First-principles data

With PBE+D3(BJ), we obtain for a neutral In vacancy (VIn) (site 3 of 3) in In3GaSe4 (P3m1, No. 156) (cell size N_atoms = 32) a theoretical widest gap near the Fermi level of 0.229 eV and a theoretical gap between filled and empty levels of 0.000 eV.
With r2SCAN+D3(BJ), we obtain for a neutral Pb vacancy (VPb) in MgPbO2 (P4mm, No. 99) (cell size N_atoms = 32) a theoretical widest gap near the Fermi level of 0.913 eV and a theoretical gap between filled and empty levels of 0.913 eV.
With PBEsol0, we obtain for a neutral Sn vacancy (VSn) (site 1 of 3) in Sn3Ge2SiN8 (Pm, No. 6) (cell size N_atoms = 28) a theoretical widest gap near the Fermi level of 2.209 eV, a theoretical gap between filled and empty levels of 2.209 eV, a net spin moment of the cell of 4 μB and a largest spin moment on one atom of 0.684 μB.
Calculations on a Pd-on-Cu substitution (PdCu) in CuAgGa2Se4 (I-4, No. 82) (1/4 substitution) with B3LYP yield a theoretical widest gap near the Fermi level of 1.281 eV, a theoretical gap between filled and empty levels of 1.281 eV, a net spin moment of the cell of 1 μB and a largest spin moment on one atom of 0.579 μB.
Calculations on wurtzite magnesium oxide with HSE06@PBE yield a theoretical widest gap near the Fermi level of 5.069 eV and a theoretical gap between filled and empty levels of 5.069 eV. In experiments on MgO (Fm-3m), the band gap is 7.8 eV (direct).
With DFT (PBE), we obtain for a neutral Al vacancy (VAl) in sodalite-type Ca4Al6O12S (I-43m, No. 217) (cell size N_atoms = 46) a theoretical widest gap near the Fermi level of 3.408 eV and a theoretical gap between filled and empty levels of 0.064 eV.
With HSE06@PBE, we obtain for a neutral native S interstitial (S_i) in Sb4S3Se3 (Pm, No. 6) (cell size N_atoms = 40) a theoretical widest gap near the Fermi level of 1.506 eV and a theoretical gap between filled and empty levels of 1.506 eV. In experiments on Sb4S3Se3 (alloy, Pnma), the band gap is 1.33 eV (nanostructure, optical absorption).
With rSCAN, we obtain for a neutral B-on-Al antisite (BAl) in AlBN2 (R3m, No. 160) (cell size N_atoms = 28) a theoretical widest gap near the Fermi level of 3.915 eV and a theoretical gap between filled and empty levels of 3.915 eV.